Calculated properties

1. Zn2SnGeN4 (Pc), -1% biaxial strain in the (010) plane: PBE+D3 computed minimum direct band gap 0.876 eV
2. Na2Te (Fm-3m), +0.8% uniaxial strain along [111]: GW (G0W0@PBE) computed minimum direct band gap 3.335 eV
3. MoW₂Si₆ (C222, No. 21): HSEsol computed minimum direct band gap 0.989 eV
4. Ge3Si3N8 (Pm), +4.5% shear strain between [100] and [010]: GGA-PBEsol computed minimum direct band gap 3.308 eV
5. InPS3 (Immm): HSE06 hybrid DFT computed minimum direct band gap 2.715 eV
6. SnAsSe3, sheet, +2.4% uniaxial strain in its plane, at right angles to a shortest lattice vector: HSE03 computed minimum direct band gap 1.158 eV
7. HfSrO₃ (Cmcm, No. 63), under uniaxial strain of +1% in the [100] direction: HSE06@PBE computed minimum direct band gap 5.754 eV; vs measured: HfSrO3 (Pnma): band gap = 6.1 eV (film, spectroscopic ellipsometry)
8. MoWO₆, nanosheet, +0.8% in-plane biaxial strain: HSE06@PBE computed minimum direct band gap 4.192 eV
9. AlGaSc₂O₆ (P-6m2, No. 187): HSE06 hybrid DFT computed minimum direct band gap 5.159 eV
10. In3Al3Sb3PAs2 (Cm), at 1.5 GPa: mBJ computed minimum direct band gap 0.697 eV
11. CdPbRb₂Cl₆ (P4/mmm, No. 123), at 4.5 gigapascals: HSE06@PBE computed minimum direct band gap 2.374 eV
12. TiGeO₄ (Cmmm, No. 65), at 7.5 gigapascals: GW (G0W0@PBEsol) computed minimum direct band gap 3.068 eV
13. MgCd₃Se₃Te (P3m1, No. 156), uniaxial ε_[11-20] = +1.5%, ε⊥ = 0: HSE06@PBE computed minimum direct band gap 1.390 eV
14. ZnCd₄SeS₄ (Cm, No. 8), under uniaxial strain of +2.4% in the [010] direction: BLYP computed minimum direct band gap 0.914 eV
15. delafossite RhCuO₂ (R-3m, No. 166): HSE06 hybrid DFT computed minimum direct band gap 2.997 eV
16. K₂GeAs₂ (Ibam, No. 72): rev-vdW-DF2 computed minimum direct band gap 0.801 eV
17. zuktamrurite (FeP₂): HSE06 hybrid DFT computed minimum direct band gap 1.813 eV
18. GaS (R-3m, No. 166): r2SCANh computed minimum direct band gap 2.425 eV; vs measured: GaS (3-layer polytype, R-3m): band gap = 2.55 eV (film, room-temperature photoluminescence)
19. ZrSSe (P3m1, No. 156): HSE06 hybrid DFT computed minimum direct band gap 2.006 eV
20. LuScO3 (P3m1): LAK computed minimum direct band gap 4.481 eV
21. Al₂ScYO₆ (P-3m1, No. 164), biaxially strained by -2.4% in the (10-10) plane: HSE06 hybrid DFT computed minimum direct band gap 6.134 eV
22. Ti₂Hf₃O₁₀ (I4/mmm, No. 139), lattice fixed to that of Hf₃Zr₂O₁₀: GGA-PBEsol computed minimum direct band gap 1.313 eV
23. rhombohedral perovskite AlLaO₃: LAK computed minimum direct band gap 4.752 eV; vs measured: band gap = 5.6 eV (single crystal, optical measurement)
24. TiSi₂C₃ (P3m1, No. 156): HSEsol computed minimum direct band gap 1.314 eV
25. CuAg7O4 (R-3m): BLYP+D3(BJ) (remark: doubtful: the gap is so narrow that the bands may be crossed or inverted) computed minimum direct band gap 0.070 eV
26. 2H-CuScO2 (P63/mmc): GW (G0W0@PBEsol) computed minimum direct band gap 3.483 eV; vs measured: CuScO2 (3-layer polytype, R-3m): optical gap = 3.88 eV (powder, UV-vis absorption spectra)
27. SiSSe (P3m1, No. 156): PBE0 computed minimum direct band gap 3.033 eV
28. MgS (P6₃mc, No. 186), biaxially strained by -0.75% in the (11-20) plane: HSE06 hybrid DFT computed minimum direct band gap 4.560 eV
29. In2Ga2S3Se (P3m1), +1% biaxial strain in the (0001) plane: HSE06@PBE computed minimum direct band gap 1.392 eV
30. anatase (TiO₂), (001) in-plane biaxial strain of +2%, no out-of-plane cell relaxation: B3LYP computed minimum direct band gap 4.109 eV; vs measured: unstrained TiO2 (anatase, I41/amd): smallest direct gap = 3.98 eV (experiment quoted from earlier work)
31. Ge₄STe₃ (Pm, No. 6), biaxially strained by +0.75% in the (001) plane: DFT-LDA (remark: doubtful: the k-points may have missed a band edge, or a crossing of bands) computed minimum direct band gap 0.518 eV
32. Na₅Cl₄Br (R-3m, No. 166): PBEsol0 computed minimum direct band gap 6.140 eV